Calculated properties

compound & symmetry & case & functional & remark & result & lab value \\
\hline
AuLa$_{3}$N$_{3}$ & P4/mmm & - & DFT-HSE06 & without LO-TO splitting & highest phonon wavenumber at q = 0 (without LO–TO splitting) 603 cm^-1 & - \\
zinc aluminate spinel & Fd$\bar{3}$m & [001], [110] shear strain component = +3% & DFT (LDA) & - & calculated E$_{g}$ 4.04 eV & - \\
AsIn$_{2}$P & P3m1 & - & DFT-r2SCAN & - & volume per atom 27.1 Å^3/atom & - \\
Pt2Ni3 & I4/mmm & - & EAM (force field) & - & c$_{44}$ 90.97 GPa; Hill-averaged Poisson ratio 0.369; longitudinal sound velocity v$_{l}$ (polycrystalline) 4.197 km/s; isotropic aggregate V$_{S}$ 1.914 km/s; Θ$_{D}$ (elastic) 279.4 K & - \\
Al$_{6}$CoGa$_{2}$ & P$\bar{6}$2m & - & DFT-PBEsol & without LO-TO splitting & highest phonon wavenumber at q = 0 (without LO–TO splitting) 325 cm^-1 & - \\
Ge2C3 & C2/m & - & DFT-PBEsol & doubtful: the gap is so narrow that the bands may be inverted & hole eff. mass (directional harmonic avg.) 0.242 mₑ & - \\
S$_{3}$SeZn$_{4}$ & P$\bar{4}$m2 & - & DFT-r2SCAN & - & volume per atom 20.2 Å^3/atom & - \\
AlAs$_{2}$Ga$_{3}$N$_{2}$ & Pm & under biaxial strain of +2% in the (001) plane & PET-OMat-S (machine-learned potential) & - & energy relative to the unstrained structure 6.964 meV atom⁻¹; average in-plane normal stress (+ tensile, − compressive) 3.302 GPa & - \\
AlFe$_{8}$ & I4/mmm & - & DFT-PBEsol & - & a 8.424 angstrom; c-axis lattice parameter 2.803 angstrom; volumetric mass density 7.911 g/cc; average nearest-neighbor distance 2.395 angstrom & - \\
Nb$_{3}$S$_{2}$Te$_{4}$ & P3m1 & - & rev-vdW-DF2 & - & a 3.519 angstrom; c-axis lattice parameter 20.50 angstrom; volumetric mass density 6.445 g/cc; average nearest-neighbor distance 2.701 angstrom & - \\
CdF$_{3}$Na & R3c & - & DFT-r2SCAN & - & calculated E$_{g}$ 4.20 eV & - \\
TaIrGe & P-43m & - & DFT-HSE06 & - & calculated E$_{g}$ 0.00 eV & TaIrGe (cubic half-Heusler (LiAlSi-type), F-43m): band gap 1.64 eV (ceramic, 300 K, UV-vis diffuse reflectance) \\
TiP-type HfAs & P63/mmc & - & rVV10 & - & heat of formation -0.87 eV atom⁻¹ & - \\
Ga$_{5}$La$_{3}$O$_{14}$Sn & P321 & under biaxial strain of -2% in the (0001) plane & DFT-PBEsol & doubtful & hole eff. mass (directional harmonic avg.) 3.417 mₑ & - \\
BaFeO$_{6}$Rh & P312 & under an applied pressure of 3 GPa & BLYP & doubtful & net spin moment 0.11 Bohr magnetons per atom & - \\
Sn6S5 & C2/m & on the lattice of Pb6S5 & TM & - & DOS near E$_{F}$ (about ±0.4 eV) 0.340 states/eV per atom & - \\
Mg$_{3}$S$_{6}$Se$_{2}$Zn$_{5}$ & P3m1 & - & M08-HX & - & calculated minimum vertical band gap 5.250 eV & - \\
NbNi2Al5 & I4/mmm & - & DFT-PBEsol & - & volume per atom 13.7 Å^3/atom & - \\
Al$_{2}$K$_{2}$SSe$_{3}$ & Pm & in the unit cell of Rb$_{2}$Al$_{2}$Se$_{3}$S & DFT-r2SCAN & - & strong-absorption onset (α = 10 μm⁻¹) 4.344 eV; reflectivity at 589 nm 10.90 %; refractive index at a wavelength of 589 nm 1.986; k (589 nm) 0.000; refractive index at a wavelength of 193 nm 2.428; k (193 nm) 1.429 & - \\
As$_{3}$PSn$_{4}$ & Pm$\bar{3}$m & - & PET-OMat-S (machine-learned potential) & - & bulk modulus 67 GPa & - \\
PtNi3Si4 & Cmc21 & - & DFT-r2SCAN & - & calculated E$_{g}$ 0.00 eV & - \\
monoclinic Cu2SiS3 & Cc & - & r2SCANh & - & calculated E$_{g}$ 2.43 eV & band gap 2.56 eV (powder) \\
LaCr4Se8 & R-3m & spins ferromagnetic & LAK & - & calculated E$_{g}$ 0.00 eV & - \\
Ge$_{2}$Sn$_{3}$ & Cm & - & TM & - & DOS near E$_{F}$ (about ±0.2 eV) 0.431 states/eV per atom & - \\
NbS$_{4}$Se$_{2}$Sn$_{2}$ & C2/m & (001) in-plane biaxial strain of +1.5%, no out-of-plane cell relaxation & r2SCAN+D3(BJ) & - & DOS near E$_{F}$ (about ±0.2 eV) 0.246 states/eV per atom; energy relative to the unstrained structure 3.289 meV atom⁻¹; average in-plane normal stress (+ tensile, − compressive) 1.408 GPa & - \\
Ge$_{4}$MoW & Cmmm & - & DFT-PBEsol & - & calculated E$_{g}$ 0.00 eV & - \\
BiIn$_{2}$Ni$_{6}$Sb & P$\bar{6}$m2 & - & MACE-MPA-0 (machine-learned potential) & - & softest optical mode frequency at q = 0 (negative if unstable) 45.09 cm^-1 & - \\
USi2 & Cmmm & - & TASK & - & DOS near E$_{F}$ (about ±0.2 eV) 0.751 states/eV per atom & - \\
HfPt2P2 & P-3m1 & - & DFT-PBEsol & - & volume per atom 16.4 Å^3/atom & - \\
Sb$_{2}$SiZn & Pna2$_{1}$ & - & TM & - & hole eff. mass (directional harmonic avg.) 0.144 mₑ & - \\
Al$_{5}$Ir$_{3}$Rh & Imm2 & - & MACE-MPA-0 (machine-learned potential) & - & softest optical mode frequency at q = 0 (negative if unstable) 38.61 cm^-1 & - \\
Al$_{4}$CrFe$_{5}$ & P4/mmm & under uniaxial strain of +2.25% in the [001] direction & MACE-MPA-0 (machine-learned potential) & - & energy relative to the unstrained structure 2.138 meV atom⁻¹; longitudinal stress in uniaxial tension (+) or compression (−) 2.415 GPa & - \\